{"compound": "F5Sr2", "space_group": "R-3m", "method": "r²SCAN+rVV10", "shear modulus [GPa]": 37, "Young's modulus [GPa]": 96}
{"compound": "C2Zr3", "space_group": "R-3m", "method": "OFR2", "net moment [μB/atom]": 0.0}
{"compound": "PbSb2Te4", "space_group": "R-3m", "method": "HSE06 hybrid DFT", "calculated least direct gap [eV]": 0.78, "calculated band gap with spin-orbit coupling [eV]": 0.29, "density [g/cm³]": 6.75, "energy above competing phases [meV/atom]": 10}
{"compound": "LiPdSn2", "space_group": "R3m", "method": "r²SCAN+rVV10", "energy of formation [eV/atom]": -0.4}
{"compound": "Ca7CrZr4O16", "space_group": "Cm", "method": "r2SCAN meta-GGA", "remark": "the magnetic order is undecided", "largest atomic moment [μB]": 3.11, "magnetisation [T]": 0.13, "lead of parallel spins over the best other order [meV per magnetic atom]": -1}
{"compound": "O9V3Zr", "space_group": "Cc", "method": "r²SCAN+U", "largest atomic moment [μB]": 0.70, "magnetisation [T]": 0.00, "lead of parallel spins over the best other order [meV per magnetic atom]": -1}
{"compound": "silver titanate", "space_group": "C2/c", "method": "derived from HSE06, and from the study of self-trapping (r²SCAN, with the carrier's self-interaction removed), with any spin-orbit correction", "calculated band gap, with any spin-orbit shift, less the depth of the self-trapped electron's level [eV]": 1.64}
{"compound": "C2NbTa", "space_group": "R-3m", "system": "(10-14) slab", "method": "r2SCAN meta-GGA", "remark": "on (10−14), O next to Ta, H to C", "energy of H2O's fragments side by side in r2SCAN [eV]": -0.57}
{"compound": "AlW2", "space_group": "P4_2/mnm", "system": "(111) slab", "method": "r2SCAN meta-GGA", "surface energy [J/m2]": 2.9}
{"compound": "Li3La4Bi8", "space_group": "P-4m2", "method": "r²SCAN+rVV10", "net moment [μB/atom]": 0.0}
{"compound": "AlSbI6", "space_group": "P21/m", "system": "(10-1) surface", "method": "r²SCAN+rVV10", "remark": "perhaps lowered by a distortion", "surface energy [J/m2]": 0.1}
{"compound": "F6Mg2Mn", "space_group": "P4_2/mnm", "method": "r²SCAN+rVV10", "remark": "the magnetic order is undecided", "net moment [μB/atom]": 0.6}
{"compound": "AlC2Nb4", "space_group": "Cmcm", "system": "single fluorine impurity atom", "method": "r2SCAN meta-GGA", "heat of solution of F on C's site [eV]": -1.24, "heat of solution of F on C's site at saturation [eV]": 3.71, "change of volume by one atom of F on C's site [Å³]": 3.2}
{"compound": "Ac4Te3Tl", "space_group": "I4/mmm", "system": "(100) slab", "method": "r²SCAN+rVV10", "work function [eV]": 2.9}
{"compound": "InO6Y3", "space_group": "Ia-3", "method": "HSE06 hybrid DFT", "calculated least direct gap [eV]": 4.09, "density [g/cm³]": 5.50, "energy above competing phases [meV/atom]": 28, "experiment": "Y1.5In0.5O3 (alloy, Ia-3): band gap = 4.7 eV (film, UV-vis transmission)"}
{"compound": "Bi2Mo3O12", "space_group": "P21/c", "system": "Ag on Bi's site", "method": "the study of a defect (r²SCAN, against HSE06's band edges)", "defect's formation energy in mid-gap, under the growth that favours it [eV]": 1.50}